Calculated properties

When beta-Si3N4 [P63/m] (+0.5% biaxial strain in the (10-10) plane) is calculated with PET-MAD-S 1.6 (machine-learned potential), the E(ε) − E(0) is 0.758 meV atom⁻¹ and the mean in-plane stress (negative in compression) is 2.311 GPa.
In experiments on unstrained KInTe2 (I4/mcm), the volume is 33.53 Å³/atom (diffraction). We ran GGA-PBE on KInTe₂ [I4/mcm] (biaxially strained by +1.5% in the (110) plane) and found that its mean atomic volume is 37.0 Å^3/atom.
When InGa₄As₅ [R3m] is calculated with PET-OMat-S (machine-learned potential), the elastic constant C44 is 29.61 GPa.
We ran vdW-DF-cx on CdZnSi4O10 [Amm2] and found that its computed lowest direct bandgap is 3.389 eV.
In the lab, unstrained SiO2 (P6222) shows a volume of 13.23 Å³/atom (diffraction). When SiO2 [P6222] (-3% biaxial strain in the (0001) plane) is calculated with non-SCC DFTB (tight binding), the mean atomic volume is 12.7 Å^3/atom.
Experimentally, LaOI (P4/nmm) has a volume of 26.12 Å³/atom (diffraction). When PbFCl-type LaOI [P4/nmm] is calculated with GGA-PBE, the mean atomic volume is 29.4 Å^3/atom.
We ran PET-OMAD-S (machine-learned potential) on ZrSiC₂ [P6₃mc] (biaxially strained by -2% in the (0001) plane) and found that its mean atomic volume is 12.9 Å^3/atom.
When Al₂B₂Sb₃P [P-6m2] is calculated with DFT-LDA, the computed electronic band gap is 0.00 eV.
We ran r²SCAN on RhIrO₄ [Cmmm] (biaxially strained by +2% in the (100) plane) and found that its density of states N(E) averaged over approximately EF ± 0.2 eV is 0.540 states/eV per atom.
We ran GGA-PBEsol on delafossite CuInO2 [R-3m] and found that its elastic constant C33 is 337.9 GPa, its elastic constant C44 is 17.99 GPa, its Poisson's ratio (Voigt–Reuss–Hill average) is 0.374, its longitudinal wave speed cL in a polycrystal is 5.362 km s⁻¹, its transverse acoustic velocity vT in polycrystalline form is 2.406 km s⁻¹ and its Debye temperature ΘD from the average sound velocity is 338.1 K.
When TaTi₃Ge₄Si₄ [C2] is calculated with r²SCAN, the density of states N(E) averaged over approximately EF ± 0.4 eV is 0.285 states/eV per atom.
When Pt₅InAl [P4/mmm] is calculated with PET-OMat-S (machine-learned potential), the heat of formation is -0.48 eV/atom.